Computed values

Compound	Space group	System	Theory	Remark	Result	expt.
InAlGa2O6	R3	-	PBE+D3	doubtful	reciprocal of the direction-averaged inverse hole effective mass 1.596 m_0	-
WS3	Pm-3m	-	r2SCAN	-	average volume per atom 25 Å³ per atom	-
MgGeBr$_6$	R3	-	PBE+D3(BJ)	doubtful	reciprocal of the direction-averaged inverse hole effective mass 1.428 m_0	-
Bi2Sb2S3Te3	Cm	sheet, 1 layer	PBE+D3(BJ)	-	E$_{vac}$ − E$_{CBM}$ 4.7 eV	-
B$_2$NP	R3m	neutral nitrogen vacancy, 28-atom simulation cell, with respect to the elemental phases	PET-OMat-S (machine-learned potential)	-	ΔE$_f$ 2.7 eV	-
V$_2$WTa$_3$C$_6$ (vanadium tungsten tantalum carbide)	P-6	-	r2SCAN	doubtful: it includes the strain energy of another functional's geometry	mixing energy relative to VTaC$_2$ and WTaC$_2$ in the P-6 structure 3.144 meV per atom	-
Mg4CdCuO6	P2/m	-	PBE	-	highest spin moment of any atom 0.600 μ_B	-
(11-20) Al$_4$PAs$_2$Sb surface	P3m1	8.2 Å thick layer	vdW-DF-cx	-	E$_{vac}$ − E$_{CBM}$ 3.7 eV	-
Sc$_2$Te$_3$ (scandium telluride)	R-3m	-	HSE06	-	theoretical minimum direct energy gap 1.786 eV	-
WMoN2	Pmm2	(110) surface, 5.0 Å film	LDA	-	theoretical band gap 0.0 eV	-
zinc-blende BP	F-43m	(110) surface, 4.8 Å film	HSE06	doubtful: the step to a band edge, which was taken from another method's bands, may not hold here	IP 6.2 eV	-
ScNbP2Br2	Pm	-	PBE+D3(BJ)	-	average volume per atom 23 Å³ per atom	-
K$_3$NaCr$_2$O$_8$ (potassium sodium chromium oxide)	P-3m1	neutral chromium vacancy, simulation box of 28 atoms	r2SCAN	-	total spin moment per cell 6 μ_B; highest spin moment of any atom 1.422 μ_B	-
HfZrN2	P-3m1	-	rSCAN	-	DOS near E$_F$ (about ±0.4 eV) 0.309 states/eV per atom	-
Sn$_4$Ge$_3$ (tin germanide)	C2/m	(001) surface, 12.3 Å thick layer	PBEsol	-	DOS near E$_F$ (about ±0.2 eV) 0.421 states/eV per atom	-
WMoS$_2$Se$_2$	-	2D sheet, with +2.25% equibiaxial strain applied in the sheet plane	LDA	-	E$_{vac}$ − E$_{CBM}$ 4.5 eV	-
(10-10) wurtzite AlP surface	-	16.7 Å thick layer	PBEsol	-	E$_{vac}$ − E$_{CBM}$ 4.0 eV	-
Hf2TiSi3C6	P31m	-	PBE	-	formation energy per atom -0.1 eV per atom	-
TiMo	Cmmm	(010) surface, 7.0 Å film	PBEsol	doubtful: it includes the strain energy of another functional's geometry	surface formation energy 2.4 J/m²	-
GeCr$_2$SiTe$_6$	R3	-	LDA	-	theoretical widest DOS gap near the Fermi level E$_F$ 0.242 eV; theoretical E$_{LUMO}$ − E$_{HOMO}$ 0.242 eV	-
MoC (molybdenum carbide)	-	(10-10) thin film, around 8 Å in thickness	PBE	-	DOS near E$_F$ (about ±0.2 eV) 0.416 states/eV per atom	-
MoReS$_2$Te$_2$	Imm2	neutral tellurium vacancy (next to 1 Mo and 2 Re), 24-atom simulation cell, with respect to the elemental phases	r2SCAN	-	ΔE$_f$ 2.1 eV	-
(100) TeSe surface	C2	11.0 Å thick layer	PBEsol	-	IP 5.4 eV	-
TaHfC$_2$ (tantalum hafnium carbide)	P-6m2	-	PBE	-	lattice parameter a 3.776 Å; c 4.510 Å	-
La$_2$FeCoSi$_2$ (lanthanum iron cobalt silicide)	P-4m2	-	r2SCAN	-	theoretical band gap 0.0 eV	-
PbZrS$_3$ (lead zirconium sulfide)	Pnma	-	LDA	-	average volume per atom 22 Å³ per atom	volume = 23.63 Å³/atom (diffraction)
GeSb$_2$Se$_2$Te$_2$	R3m	neutral antimony on the selenium site (next to 3 Ge), simulation box of 28 atoms	rev-vdW-DF2	-	mean outward NN displacement Δr around the defect 0.034 Å; largest displacement of a host atom 0.189 Å	-
In$_4$P$_2$AsSb	Cm	-	PBEsol	doubtful	Debye temperature from elastic constants 244.8 K	-
(11-20) Cd$_5$S$_2$SeTe$_2$ surface	R3m	6.5 Å thick layer	PBEsol	-	E$_{vac}$ − E$_{CBM}$ 4.0 eV	-
(010) Al$_3$NPSb surface	Cm	3.6 Å thick layer	r2SCAN+D3(BJ)	-	E$_{vac}$ − E$_{CBM}$ 3.6 eV	-
BiMn$_2$SbO$_6$	R3	-	PBEsol	-	lattice parameter a 5.519 Å; c 13.72 Å	-
(11-20) SnSi$_3$C$_4$ surface	R3m	8.1 Å thick layer	r2SCAN	-	E$_{vac}$ − E$_{CBM}$ 4.8 eV	-